According to PBEsol, trigonal Co$_3$Ni$_4$Ge$_4$ (P3m1) ((11$\bar{2}$0)-plane biaxial strain: -0.5%) has a strain perpendicular to the (11$\bar{2}$0) plane of 0.478 %.

According to LDA, a sheet of GeS (+2.4% uniaxial strain in its plane, at right angles to a shortest lattice vector, other dimensions held) has an energy difference ΔE with respect to the unstrained lattice of 1.724 meV per atom and a 2D uniaxial stress σ (positive in tension) of 0.595 N/m.

At the GW (G0W0@PBE) level, InCl (Pm-3m) shows a calculated lowest direct band-gap energy E$_{dir}$ of 2.142 eV.

At the LDA level, triclinic FeGe$_2$Te$_2$Se (P1) (remark: not the ground state; doubtful: it includes the strain energy of another functional's geometry) shows a ΔH$_f$ of 0.06 eV/atom.

At the PBE level, chalcopyrite silver aluminum selenide (I$\bar{4}$2d) ((110)-plane biaxial strain: -1.5%) shows a strain perpendicular to the (110) plane of 1.433 %.

According to PET-OMAD-S (machine-learned potential), trigonal ZrTiMo$_4$N$_6$ (P$\bar{3}$m1) has a ΔH$_f$ of -0.93 eV/atom.

When GdN (Fm-3m) is measured, the ordered moment is 7 μB (film, 79.4 nm, for Gd, SQUID saturation magnetisation). According to PBE, cubic gadolinium nitride (Fm$\bar{3}$m) (under biaxial strain of +1% in the (110) plane, other dimensions fixed) has a largest local spin magnetic moment μ$_{spin}$ of 6.805 μB, an energy difference ΔE with respect to the unstrained lattice of 3.150 meV per atom and a mean in-plane stress σ$_∥$ (positive = tensile) of 3.506 GPa.

At the vdW-DF2 level, monoclinic Zn$_3$As$_2$O$_8$ (C2/c) (at the lattice parameters of Zn$_3$P$_2$O$_8$) (remark: doubtful) shows an orientationally averaged effective hole mass (harmonic average) of 9.181 m_0.